First-principles data

[MS2] antifluorite Li2Te: volume = 22.6 Å³/atom; vs experiment: volume 22.93 Å³/atom (diffraction)